When Ti2SiGe (P-6m2) (-2.4% biaxial strain in the (0001) plane, other dimensions held) is calculated with DFT (r2SCAN) (remark: without LO-TO splitting), the maximum zone-center phonon frequency (no LO-TO splitting) is 426 cm⁻¹.
We ran HSE06@PBE on wurtzite GaP (P63mc) (on the lattice of AlP) and found that its theoretical band-gap energy is 2.06 eV. When GaP (P63mc) is measured, the band gap is 2.19 eV (nanostructure, film, 10 K, photoluminescence excitation).